When HfV6P4 (space group P-6m2) is calculated with MACE-MPA-0 (machine-learned potential), the isotropic shear modulus μ (Hill approximation) is 111.3 GPa, the E_Hill is 286.3 GPa, the elastic stiffness constant C11 is 379.0 GPa, the elastic stiffness constant C12 is 177.8 GPa, the elastic stiffness constant C13 is 151.4 GPa and the elastic stiffness constant C33 is 309.0 GPa.

We ran DFT (PBEsol) on VSnO2 (space group #166) and found that its cell parameter a is 3.034 Å, its c lattice constant is 20.04 Å, its crystal density is 6.285 g/cc and its mean nearest-neighbor separation is 2.098 Å.

When Nb4Co3Ni3Al2 (space group Pm) is calculated with r2SCAN meta-GGA, the cell volume per atom is 13.1 Å³ per atom.

When C8H20Cu2I2N4S4 (space group #2) ((010) biaxial strain, ε = -0.75%) is calculated with DSH+SOC, the calculated lowest direct band-gap energy E_dir is 4.902 eV.

We ran r2SCAN+D3(BJ) on ordered WS1.5Se0.5 (space group #160) ((0001) biaxial strain, ε = -2.4%) and found that its relative change in the (0001) interplanar spacing is 1.257 %.

We ran DFT (PBEsol) on AuInSnTe4 (space group #82) (at the lattice parameters of AgInSnTe4) (remark: doubtful: the gap is so narrow that the bands may be crossed or inverted) and found that its calculated lowest direct band-gap energy E_dir is 0.089 eV.

When RbAgCu2H4 (space group #216) is calculated with r2SCAN meta-GGA, the cell volume per atom is 13.0 Å³ per atom.

We ran r2SCAN meta-GGA on CsNa2As (space group #166) and found that its harmonic mean of the directional hole effective masses is 0.331 m_0, its isotropic shear modulus μ (Hill approximation) is 9.45 GPa, its E_Hill is 22.93 GPa, its elastic stiffness constant C11 is 47.77 GPa and its elastic stiffness constant C12 is 11.01 GPa.

When Sc2Ag2Cu2MgIn (space group P-4m2) is calculated with r2SCAN meta-GGA, the formation energy per atom is -0.27 eV per atom.

When NbAs2 (niobium diarsenide) (space group #12) is calculated with SevenNet-l3i5+D3(BJ) (machine-learned potential), the cell volume per atom is 17.8 Å³ per atom. As measured, it has a volume of 18.01 Å³/atom (295 K, diffraction).

We ran r2SCAN-L on Rb5AgO2Te (space group #123) and found that its formation energy per atom is -1.10 eV per atom.

When La4As2SbBi (space group P2/m) is calculated with DFT (PBEsol), the cell volume per atom is 31.3 Å³ per atom.

When In5BAs4Sb2 (space group #156) is calculated with DFT (PBEsol), the elastic stiffness constant C44 is 20.74 GPa, the ν_VRH is 0.377, the HV (empirical estimate) is 2.131 GPa, the longitudinal sound speed in the polycrystalline material is 3.578 km/s, the S-wave velocity of the polycrystalline material is 1.588 km/s and the Debye temperature from elastic constants is 175.9 K.

We ran PET-MAD-S 1.6+D3(BJ) (machine-learned potential) on BaSn7P10 (space group #1) and found that its cell volume per atom is 25.9 Å³ per atom.

We ran HSE06 hybrid DFT on MoRh3Al2 (space group #123) (+1.5% strain applied along the [001] axis) (remark: doubtful: the average over energy may be far from the value at the Fermi level itself, and can even change the other way) and found that its near-Fermi-level density of states (DOS, window half-width ≈ 0.2 eV) is 0.206 states/eV per atom.

We ran HSE06 hybrid DFT on Ti6IrBi (space group #200) (pressure: 1.5 GPa) and found that its near-Fermi-level density of states (DOS, window half-width ≈ 0.2 eV) is 0.459 states/eV per atom.

When TiPtRu2 (space group #11) is calculated with r2SCAN meta-GGA, the mean Ru-site bond distance (CN = 12) is 2.720 Å.

We ran r2SCAN meta-GGA on Mo2RuCo (space group P4/mmm) and found that its cell volume per atom is 13.7 Å³ per atom.

When CoNi2InSb (space group #187) (+1.5% strain applied along the [1-100] axis) is calculated with DFT (PBEsol), the near-Fermi-level density of states (DOS, window half-width ≈ 0.2 eV) is 0.883 states/eV per atom, the elastic strain energy is 1.357 meV atom⁻¹ and the applied uniaxial stress (σ > 0 for tension) is 1.920 GPa.

When Ag3AsS4 (silver thioarsenate) (space group #31) ((100) biaxial strain, ε = -1%) is calculated with HSE06 hybrid DFT, the electron effective mass m* is 0.21 m_0.

We ran CHGNet 0.3.0 (machine-learned potential) on NiAs-type aluminum arsenide (space group #194) ((0001) biaxial strain, ε = +2%) and found that its cell volume per atom is 18.8 Å³ per atom. In experiments on unstrained AlAs (F-43m), the volume is 22.67 Å³/atom (diffraction).

We ran PET-OMat-S (machine-learned potential) on ordered Ba3Mg0.5Hg0.5 (space group #139) (remark: without LO-TO splitting) and found that its top zone-centre optical mode is 147 1/cm.

When TaSn2SSe5 (space group P3m1) is calculated with r2SCAN+D3(BJ), the formation energy per atom is -0.58 eV per atom.

When ilmenite-type magnesium metasilicate is calculated with HSE06 hybrid DFT, the electron effective mass m* is 0.40 m_0.

We ran r2SCAN meta-GGA on zinc-blende ZnTe (applied [110]–[001] shear of +1.2%) and found that its harmonic mean of the directional hole effective masses is 0.226 m_0, its elastic strain energy is 0.431 meV atom⁻¹ and its stress in shear is 0.403 GPa. When unstrained ZnTe (zincblende, F-43m) is measured, the hole mass is 0.6 m_e.

We ran HSE06 hybrid DFT on Au2Ge (space group #225) (at the lattice parameters of Au2Si) and found that its near-Fermi-level density of states (DOS, window half-width ≈ 0.2 eV) is 0.307 states/eV per atom and its mean Fermi velocity ⟨vF⟩ is 13.50 10⁵ m/s.

We ran DFT (PBEsol) on RbLiAg2Se2 (space group #12) and found that its electron effective mass m* is 0.39 m_0.

We ran r2SCAN meta-GGA on CuAuSn (space group I4/mmm) (+2.4% uniaxial strain along [100]) and found that its near-Fermi-level density of states (DOS, window half-width ≈ 0.2 eV) is 0.289 states/eV per atom, its elastic strain energy is 2.410 meV atom⁻¹ and its applied uniaxial stress (σ > 0 for tension) is 1.850 GPa.

We ran DFT (PBEsol) on Zn3V2O8 (zinc orthovanadate) (space group #12) and found that its static dielectric constant ε0 is 12.2.

When ordered Cd0.125Hg0.875Te (space group #12) (pressure: 2 GPa) is calculated with v2-sregTM, the near-Fermi-level density of states (DOS, window half-width ≈ 0.4 eV) is 0.464 states/eV per atom.

We ran MS2 on Cd3ZnS3Te (space group #156) (pressure: 4 GPa) (remark: doubtful: the gap is so narrow that the bands may be crossed or inverted) and found that its calculated lowest direct band-gap energy E_dir is 0.115 eV.

When SbNO2F6 (space group #65) is calculated with rev-vdW-DF2, the reflectance at 589 nm is 5.743 %, the refractive index n (λ = 589 nm) is 1.630, the 589 nm extinction coefficient is 0.000, the refractive index n (λ = 193 nm) is 1.868 and the 193 nm extinction coefficient is 0.310.